First-principles data

Q: What does MACE-MPA-0 (machine-learned potential) give for WVO<sub>4</sub> (I4<sub>1</sub>md) (+1.5% uniaxial strain parallel to [100])?
A: The volume per atom is 11.6 A^3/atom.

Task: estimate the HSE06+D3 result for AuH<sub>4</sub>WNTe<sub>4</sub> (I-4).
Answer: volume per atom 21.2 A^3/atom

Task: estimate the MACE-MPA-0 (machine-learned potential) result for Al7AsSb6 (I-4m2).
Answer: volume per atom 28.9 A^3/atom

Task: estimate the PET-OMat-S (machine-learned potential) result for Co2ZrSi2 (I4/mmm).
Answer: volume per atom 13.6 A^3/atom

Q: What does r²SCAN give for HgB<sub>2</sub>GeO<sub>6</sub> (R-3) (-2.25% biaxial strain parallel to (11-20))?
A: The volume per atom is 9.8 A^3/atom.

Task: estimate the r²SCAN result for Hg<sub>3</sub>SeTe<sub>2</sub> (I-4m2).
Answer: volume per atom 33.5 A^3/atom

Q: What does PET-OMat-S (machine-learned potential) give for Co<sub>5</sub>Pd<sub>2</sub> (C2/m)?
A: The volume per atom is 12.3 A^3/atom.

Task: estimate the r2SCAN+D3(BJ)-ATM result for ScPtCuSn (F-43m).
Answer: volume per atom 16.8 A^3/atom

Q: What does HSE give for Pd7Pb (Fm-3m)?
A: The volume per atom is 15.8 A^3/atom.

Task: estimate the PET-OMAD-S+D3(BJ) (machine-learned potential) result for PBr<sub>2</sub> (P-1).
Answer: volume per atom 26.8 A^3/atom

Q: What does GGA-PBEsol give for KZnCoH<sub>6</sub> (P312) (under an applied pressure of 5 GPa)?
A: The volume per atom is 9.4 A^3/atom.

Task: estimate the PET-OMAD-S (machine-learned potential) result for LaY<sub>3</sub>Si<sub>4</sub> (Amm2) (Amm2-ordered, unlike-pair fraction 50%).
Answer: volume per atom 22.1 A^3/atom

Task: estimate the r²SCAN result for TiCoPtCu (Pmmm) (under an applied pressure of 6 GPa).
Answer: volume per atom 12.6 A^3/atom

Task: estimate the rev-vdW-DF2 result for In<sub>2</sub>ZrCl<sub>6</sub> (R-3).
Answer: volume per atom 27.6 A^3/atom

Q: What does r²SCAN give for Li<sub>2</sub>HgSiS<sub>3</sub>Se (Cm)?
A: The volume per atom is 21.4 A^3/atom.

Task: estimate the GGA-PBEsol result for Zn<sub>4</sub>SiGe<sub>3</sub>O<sub>12</sub> (Cm).
Answer: volume per atom 13.1 A^3/atom

Q: What does HSE give for CdZn<sub>2</sub>STe<sub>2</sub> (C222) (-2% biaxial strain parallel to (001))?
A: The volume per atom is 24.3 A^3/atom.

Q: What does LDA give for Bi<sub>3</sub>Se<sub>4</sub> (R-3m) (-2% biaxial strain parallel to (0001))?
A: The volume per atom is 27.3 A^3/atom.
Experiment gives unstrained Bi3Se4 (R-3m) a volume of 29.67 Å³/atom (diffraction).

Q: What does GGA-PBEsol give for Mg<sub>3</sub>In<sub>2</sub>O<sub>6</sub> (R3m)?
A: The volume per atom is 12.8 A^3/atom.

Task: estimate the r²SCAN result for Cd<sub>3</sub>PbTe<sub>4</sub> (Pm-3m) (remark: doubtful).
Answer: volume per atom 29.8 A^3/atom

Task: estimate the GGA-PBEsol result for LiHf<sub>2</sub>Cl<sub>6</sub> (P-31m).
Answer: volume per atom 21.0 A^3/atom

Q: What does GGA-PBEsol give for CaTiPt<sub>6</sub> (P4/mmm)?
A: The volume per atom is 15.6 A^3/atom.

Q: What does r2SCAN+rVV10 give for Ga3Te2Se2 (C2/m)?
A: The volume per atom is 23.7 A^3/atom.

Task: estimate the GGA-PBEsol result for Fe4CoSn2 (R-3m) (at 3 GPa).
Answer: volume per atom 13.1 A^3/atom

Task: estimate the HSE result for Ca2RuZnO6 (I4/m).
Answer: volume per atom 11.4 A^3/atom

Q: What does r²SCAN give for AgZnIn<sub>2</sub> (R-3m)?
A: The volume per atom is 20.6 A^3/atom.

Task: estimate the rVV10 result for V3Hf4Ga (Pmmm) (remark: doubtful).
Answer: volume per atom 18.5 A^3/atom

Task: estimate the r²SCAN result for orthorhombic dichromium boride.
Answer: volume per atom 9.2 A^3/atom
As measured, Cr2B (I4/mcm) has a volume of 9.67 Å³/atom (diffraction).

Q: What does MACE-MPA-0 (machine-learned potential) give for Sc<sub>2</sub>Rh<sub>4</sub>Cu<sub>2</sub>B (I4/mmm)?
A: The volume per atom is 14.0 A^3/atom.

Task: estimate the GGA-PBEsol result for AgCuZnSiTe4 (I-4).
Answer: volume per atom 27.5 A^3/atom

Q: What does r2SCAN+D3(BJ) give for AsSe (P21/c) (-2% uniaxial strain along [010])?
A: The volume per atom is 26.5 A^3/atom.
Experiment gives unstrained AsSe (P21/c) a volume of 26.63 Å³/atom (diffraction).

Q: What does PET-MAD-S 1.6 (machine-learned potential) give for RhPbS (P21/c)?
A: The volume per atom is 20.0 A^3/atom.